Calculations on TaP [P63mc] with GGA-PBEsol yield a crystal density of 9.455 g/cc, a ⟨dNN⟩ of 2.403 Å, an a of 3.322 Å, a c-axis lattice parameter of 7.789 Å and an average of the 4 shortest interatomic distances from the P site of 2.423 Å. Measurements on TaP (α) find a density of 11.04 g/cm³ (X-ray).

With GGA-PBEsol, we obtain for YZnNi4 [Cmmm, #65] a crystal density of 7.962 g/cc, a ⟨dNN⟩ of 2.467 Å, an a of 4.850 Å, a lattice parameter b of 8.448 Å, a c-axis lattice parameter of 3.961 Å and an average of the 8 shortest interatomic distances from the Zn site of 2.455 Å.

With rev-vdW-DF2, we obtain for Ga4Se3Te3 [C2/m] a crystal density of 6.112 g/cc, a ⟨dNN⟩ of 2.645 Å, an a of 18.42 Å, a lattice parameter b of 3.932 Å, a c-axis lattice parameter of 6.798 Å and a lattice parameter β (conventional cell) of 97.36 deg.

With GGA-PBEsol, we obtain for half-Heusler ScNiSb [F-43m, #216] a crystal density of 6.823 g/cc, a ⟨dNN⟩ of 2.612 Å, an a of 6.032 Å and an average of the 4 shortest interatomic distances from the Sc site of 2.612 Å. Measurements on ScNiSb (F-43m) find a = 6.076 Å (half-Heusler, MgAgAs type, 300 K, powder X-ray diffraction).

With GGA-PBEsol, we obtain for CdTe [P6_3mc, #186] a crystal density of 5.885 g/cc, a ⟨dNN⟩ of 2.801 Å, an a of 4.574 Å, a c-axis lattice parameter of 22.43 Å and an average of the 4 shortest interatomic distances from the Cd site of 2.802 Å. Measurements on CdTe (F-43m) find a density of 5.9 g/cm³ (298 K).

With GGA-PBE, we obtain for La2O3 [Pbcn, #60] a crystal density of 6.195 g/cc, a ⟨dNN⟩ of 2.395 Å, an a of 8.963 Å, a lattice parameter b of 6.211 Å, a c-axis lattice parameter of 6.275 Å and a shortest La–X distance (X any atom) of 2.394 Å. When La2O3 (P-3m1) is measured, the density is 6.51 g/cm³ (approximate).

Calculations on IrCoAgAl [F-43m, #216] with GGA-PBE yield a crystal density of 11.25 g/cc, a ⟨dNN⟩ of 2.645 Å, an a of 6.108 Å and an average of the 8 shortest interatomic distances from the Ag site of 2.645 Å.

With r²SCAN, we obtain for Sc2NbSbO8 [Cm, #8] a crystal density of 4.371 g/cc, a ⟨dNN⟩ of 1.941 Å, an a of 12.93 Å, a lattice parameter b of 3.912 Å, a c-axis lattice parameter of 6.800 Å and a lattice parameter β (conventional cell) of 107.2 deg.

With GGA-PBE, we obtain for In2AsSb [P-4m2, #115] (remark: doubtful) a crystal density of 5.416 g/cc.

Calculations on GeSn3C6 [R3m, #160] with rev-vdW-DF2 yield a crystal density of 6.326 g/cc, a ⟨dNN⟩ of 1.883 Å, an a of 3.036 Å, a c-axis lattice parameter of 49.41 Å and an average distance from the Sn site to the atoms in its nearest-neighbour shell of 2.339 Å.

With GGA-PBE, we obtain for perovskite YScO3 a crystal density of 4.825 g/cc, a ⟨dNN⟩ of 2.132 Å, an a of 5.741 Å, a lattice parameter b of 7.995 Å, a c-axis lattice parameter of 5.454 Å and a shortest Sc–X distance (X any atom) of 2.093 Å. Experiment gives YScO3 (Pnma) a density of 4.931 g/cm³ (perovskite, from unit-cell volume).

With r²SCAN, we obtain for Hf3Zr3AlPb [R-3] a crystal density of 9.989 g/cc, a ⟨dNN⟩ of 2.835 Å, an a of 7.886 Å, a c-axis lattice parameter of 19.32 Å and an average of the 12 shortest interatomic distances from the Pb site of 3.128 Å.

Calculations on Mn2CuCdSb2 [R3m, #160] with GGA-PBEsol yield a crystal density of 7.106 g/cc, a ⟨dNN⟩ of 2.629 Å, an a of 4.023 Å, a c-axis lattice parameter of 26.48 Å and an average of the 8 shortest interatomic distances from the Cu site of 2.576 Å.

With GGA-PBE, we obtain for InAlO3 [C2/m] a crystal density of 5.592 g/cc, a ⟨dNN⟩ of 1.945 Å, an a of 11.31 Å, a lattice parameter b of 3.092 Å, a c-axis lattice parameter of 6.662 Å and a lattice parameter β (conventional cell) of 104.7 deg.

Calculations on Al4Sb3As [P-43m, #215] with GGA-PBE yield a crystal density of 3.994 g/cc, a ⟨dNN⟩ of 2.594 Å, an a of 6.108 Å and an average of the 4 shortest interatomic distances from the Al site of 2.646 Å.

With GGA-PBEsol, we obtain for Zr3TiO8 [I-42m, #121] a crystal density of 5.694 g/cc, a ⟨dNN⟩ of 1.980 Å, an a of 5.025 Å and an average distance from the Zr site to the atoms in its nearest-neighbour shell of 2.122 Å.

With GGA-PBE, we obtain for Sc5Ga2N7 [R-3m, #166] a crystal density of 4.966 g/cc, a ⟨dNN⟩ of 2.221 Å, an a of 3.158 Å, a c-axis lattice parameter of 53.69 Å and an average of the 6 shortest interatomic distances from the Ga site of 2.188 Å.

Calculations on La2Si2O7 [Fd-3m] (-1.6% uniaxial strain along [001]) with GGA-PBE yield a crystal density of 5.837 g/cc, a ⟨dNN⟩ of 1.970 Å, a smallest first-neighbour distance of lanthanum of 2.176 Å, a largest La–ligand distance in the first coordination shell of 2.176 Å and a strain averaged over the two transverse directions of 0.515 %. Measurements on unstrained La2Si2O7 (type G (pseudo-orthorhombic, P21/n), P21/c) find a density of 4.71 g/cm³ (powder, X-ray density).

Calculations on MgTe [P6_3mc, #186] with GGA-PBE yield a crystal density of 3.660 g/cc, a ⟨dNN⟩ of 2.818 Å, an a of 4.605 Å, a c-axis lattice parameter of 15.01 Å and an average of the 4 shortest interatomic distances from the Te site of 2.818 Å. When MgTe (wurtzite, P63mc) is measured, the density is 3.85 g/cm³.

Calculations on HgSO4 [F-43m, #216] with GGA-PBE yield a crystal density of 3.200 g/cc, a ⟨dNN⟩ of 1.604 Å, an a of 8.507 Å and an average of the 4 shortest interatomic distances from the Hg site of 2.199 Å. When HgSO4 (rhombic, Pmn21) is measured, the density is 6.47 g/cm³ (293 K).

With rev-vdW-DF2, we obtain for Pb2CaI6 [P3m1, #156] a crystal density of 5.342 g/cc, a ⟨dNN⟩ of 3.212 Å, an a of 4.536 Å, a c-axis lattice parameter of 21.21 Å and an average of the 6 shortest interatomic distances from the Ca site of 3.146 Å.

With GGA-PBE, we obtain for ZnTiNiO4 [Imma, #74] a crystal density of 5.169 g/cc, a ⟨dNN⟩ of 1.985 Å, an a of 5.962 Å, a lattice parameter b of 6.009 Å, a c-axis lattice parameter of 8.463 Å and an average of the 6 shortest interatomic distances from the Ti site of 1.988 Å.

With r²SCAN, we obtain for Si4Ge3C [P-43m, #215] ((001) plane strained biaxially by -3%) a crystal density of 4.106 g/cc, a ⟨dNN⟩ of 2.122 Å, a smallest first-neighbour distance of carbon of 1.994 Å, a largest C–ligand distance in the first coordination shell of 1.994 Å and an out-of-plane strain normal to (001) of 2.093 %.

Calculations on MoTaSe4 [P-6m2, #187] with PBE+D3(BJ) yield a crystal density of 7.987 g/cc, a ⟨dNN⟩ of 2.562 Å, an a of 3.354 Å, a c-axis lattice parameter of 12.65 Å and an average of the 6 shortest interatomic distances from the Ta site of 2.581 Å.

With GGA-PBE, we obtain for rock-salt TiN [Fm-3m] a crystal density of 5.363 g/cc, a ⟨dNN⟩ of 2.124 Å, an a of 4.247 Å and an average of the 6 shortest interatomic distances from the Ti site of 2.124 Å. In experiments on TiN (Fm-3m), the density is 5.4 g/cm³ (cubic (fcc)) and a = 4.24 Å (fcc, bulk).

With DFT-LDA, we obtain for wurtzite AlAs [P63mc] a crystal density of 3.764 g/cc, a ⟨dNN⟩ of 2.442 Å, an a of 3.982 Å, a c-axis lattice parameter of 6.548 Å and a shortest Al–X distance (X any atom) of 2.442 Å. Experiment gives AlAs (F-43m) a density of 3.7 g/cm³.

With GGA-PBEsol, we obtain for Ir2GeSi2 [I4/mmm, #139] a crystal density of 10.78 g/cc, a ⟨dNN⟩ of 2.499 Å, an a of 4.076 Å, a c-axis lattice parameter of 9.515 Å and an average of the 4 shortest interatomic distances from the Ir site of 2.375 Å.

Calculations on Hg4SSe3 [Pm, #6] with GGA-PBEsol yield a crystal density of 7.906 g/cc, a ⟨dNN⟩ of 2.604 Å, an a of 7.030 Å, a lattice parameter b of 4.297 Å, a c-axis lattice parameter of 7.449 Å and a lattice parameter β (conventional cell) of 90.03 deg.

Calculations on Ga4Sb3Bi [Cc] with GGA-PBEsol yield a crystal density of 6.050 g/cc, a ⟨dNN⟩ of 2.655 Å, an a of 8.691 Å, a lattice parameter b of 15.06 Å, a c-axis lattice parameter of 8.370 Å and a lattice parameter β (conventional cell) of 121.2 deg.

Calculations on SnGeS2 [P4mm, #99] with r²SCAN+rVV10 yield a crystal density of 4.538 g/cc, a ⟨dNN⟩ of 2.586 Å, an a of 4.697 Å, a c-axis lattice parameter of 4.237 Å and an average of the 4 shortest interatomic distances from the S site of 2.621 Å.

Calculations on WNi2Al [Fm-3m] with GGA-PBEsol yield a crystal density of 10.87 g/cc, a ⟨dNN⟩ of 2.535 Å, an a of 5.854 Å and an average of the 8 shortest interatomic distances from the Ni site of 2.535 Å.

Calculations on BaSrMn2O5 [Pmc2_1, #26] (ferromagnetic (010) planes stacked antiferromagnetically) with GGA-PBE yield a crystal density of 5.607 g/cc and a ⟨dNN⟩ of 2.085 Å.